{"compound": "cubic Sc2RhZn", "space_group": "Fm-3m, no. 225", "method": "PBEsol+DMFT", "max. long-lived d moment (PM state) [μB]": 0.050, "largest instantaneous d-electron local moment [μB]": 1.178, "quasi-particle mass in units of the bare band mass": 1.020}
{"compound": "cubic LiScRhSb", "space_group": "F-43m, no. 216", "method": "mTASK", "m_e* [m_0]": 0.45}
{"compound": "Al2B3N4Sb", "space_group": "Imm2", "method": "PET-OMAD-S (machine-learned potential)", "remark": "without LO-TO splitting", "ω_max(Γ) [cm^-1]": 976}
{"compound": "SnCd3Te4", "space_group": "I-42m", "method": "AM05", "orientationally averaged effective hole mass (harmonic average) [m_0]": 0.630}
{"compound": "NiAs-type MgSe", "space_group": "P63/mmc, no. 194", "method": "DFT-r2SCAN", "lattice constant a [Å]": 3.846, "c-axis lattice parameter [Å]": 6.416, "ρ_calc [g cm⁻³]": 4.173, "avg. NN distance r_NN [Å]": 2.739, "Se–neighbour distance averaged over the 6 closest atoms [Å]": 2.739, "lab value": "MgSe (cubic): density = 4.2 g/cm³"}
{"compound": "orthorhombic ordered Sn0.5Si0.5O2", "space_group": "C2221, no. 20", "method": "SevenNet-0+D3(BJ) (machine-learned potential)", "lowest zone-center optical phonon frequency (negative if imaginary) [cm^-1]": 61.52}
{"compound": "rhombohedral ordered AlAs0.4P0.6", "space_group": "R3m, no. 160", "system": "-0.75% biaxial strain in the (0001) plane", "method": "DFT-PBEsol", "strain energy [meV atom⁻¹]": 1.331, "average in-plane normal stress (+ tensile, − compressive) [GPa]": -1.342}
{"compound": "CdNiSnSe4", "space_group": "I-4", "method": "SCAN+rVV10", "remark": "not the ground state", "magnetic moment per atom [Bohr magnetons per atom]": 0.29}
{"compound": "YLuAgO2", "space_group": "I4mm", "method": "DFT-HSE06", "D(E) averaged from about 0.4 eV below to about 0.4 eV above E_F [states/eV per atom]": 0.153, "frequency of the highest optical mode at Γ in the computed cell [cm^-1]": 607.8, "Y2AgO2–Lu2AgO2 mixing energy (I4/mmm endmembers as reference) [meV atom⁻¹]": 1.702}
{"compound": "tetragonal PbSnAs2", "space_group": "I-42d, no. 122", "method": "DFT-PBEsol", "ΔH_f [eV per atom]": 0.12}
{"compound": "tetragonal Sr2CaAl", "space_group": "P4mm, no. 99", "method": "RPA@r2SCAN", "remark": "doubtful: it includes the strain energy of another functional's geometry", "ΔH_f [eV per atom]": -0.07}
{"compound": "rhombohedral CsBrF6", "space_group": "R-3m, no. 166", "system": "+0.75% biaxial strain in the (11-20) plane", "method": "HISS+SOC", "atomic volume [Å3/atom]": 20.2, "lab value": "unstrained CsBrF6 (R-3): volume = 17.48 Å³/atom (diffraction)"}
{"compound": "orthorhombic Ti2WAl3", "space_group": "Cmmm, no. 65", "method": "DFT-r2SCAN", "lowest zone-center optical phonon frequency (negative if imaginary) [cm^-1]": 182.3}
{"compound": "tetragonal La2Cr2O3Se2", "space_group": "I4/mmm, no. 139", "method": "LAK", "remark": "not the ground state", "D(E) averaged from about 0.2 eV below to about 0.2 eV above E_F [states/eV per atom]": 0.203, "spin polarization P close to the Fermi level [%]": 100, "largest local spin magnetic moment μ_spin [μB]": 3.685}
{"compound": "trigonal Ba2TiMnSe6", "space_group": "P-3m1, no. 164", "system": "+2.25% biaxial strain in the (0001) plane, other dimensions held", "method": "SCAN", "remark": "not the ground state", "D(E) averaged from about 0.2 eV below to about 0.2 eV above E_F [states/eV per atom]": 0.171, "spin polarization P close to the Fermi level [%]": 32.16, "largest local spin magnetic moment μ_spin [μB]": 3.273}
{"compound": "tetragonal CdIn2GeSb4", "space_group": "I-42m, no. 121", "method": "SG4", "ΔH_f [eV per atom]": 0.05}